DFT results

Calculations on Sc2TeSe2 (space group Immm) with first-order quasi-harmonic phonons in HSE06 (with r2SCAN's k-mesh correction) yield a volume at 300 K with vibrations by HSE06 of 27.31 Å³ per atom and a share of the positive part of the expansion at 300 K that modes with a negative Grüneisen parameter cancel, by HSE06 of 2 %.
Calculations on L21 Fe2TiSi with first-order quasi-harmonic phonons in HSE06 (with r2SCAN's k-mesh correction) yield a volume at 300 K with vibrations by HSE06 of 11.19 Å³ per atom and a share of the positive part of the expansion at 300 K that modes with a negative Grüneisen parameter cancel, by HSE06 of 0.00 %.
With first-order quasi-harmonic phonons in HSE06 (with r2SCAN's k-mesh correction), we obtain for InVO4 (space group Cmcm) a volume at 300 K with vibrations by HSE06 of 13.74 Å³ per atom and a share of the positive part of the expansion at 300 K that modes with a negative Grüneisen parameter cancel, by HSE06 of 7 %. In experiments on it, the volume is 13.53 Å³/atom (diffraction).
Calculations on ScAlO3 perovskite (space group No. 62) with first-order quasi-harmonic phonons in HSE06 (with r2SCAN's k-mesh correction) yield a volume at 300 K with vibrations by HSE06 of 9.36 Å³ per atom and a share of the positive part of the expansion at 300 K that modes with a negative Grüneisen parameter cancel, by HSE06 of 0.00 %. In the lab, it shows a volume of 9.30 Å³/atom (293 K, diffraction).
Calculations on CdZn4Se4S (space group No. 44) with first-order quasi-harmonic phonons in HSE06 (with r2SCAN's k-mesh correction) yield a volume at 300 K with vibrations by HSE06 of 23.77 Å³ per atom and a share of the positive part of the expansion at 300 K that modes with a negative Grüneisen parameter cancel, by HSE06 of 21 %.
Calculations on Sr3Ga4O9 (space group No. 2) with first-order quasi-harmonic phonons in HSE06 (with r2SCAN's k-mesh correction) yield a volume at 300 K with vibrations by HSE06 of 15.40 Å³ per atom and a share of the positive part of the expansion at 300 K that modes with a negative Grüneisen parameter cancel, by HSE06 of 4 %.
Calculations on MgZrO3 (space group No. 161) with first-order quasi-harmonic phonons in HSE06 (with r2SCAN's k-mesh correction) yield a volume at 300 K with vibrations by HSE06 of 11.58 Å³ per atom and a share of the positive part of the expansion at 300 K that modes with a negative Grüneisen parameter cancel, by HSE06 of 0.00 %.
With first-order quasi-harmonic phonons in HSE06 (with r2SCAN's k-mesh correction), we obtain for TiNb3O6 (space group No. 148) a volume at 300 K with vibrations by HSE06 of 13.03 Å³ per atom and a share of the positive part of the expansion at 300 K that modes with a negative Grüneisen parameter cancel, by HSE06 of 1 %.
With first-order quasi-harmonic phonons in HSE06 (with r2SCAN's k-mesh correction), we obtain for MgCd2ZnSe4 (space group No. 82) a volume at 300 K with vibrations by HSE06 of 26.95 Å³ per atom and a share of the positive part of the expansion at 300 K that modes with a negative Grüneisen parameter cancel, by HSE06 of 30 %.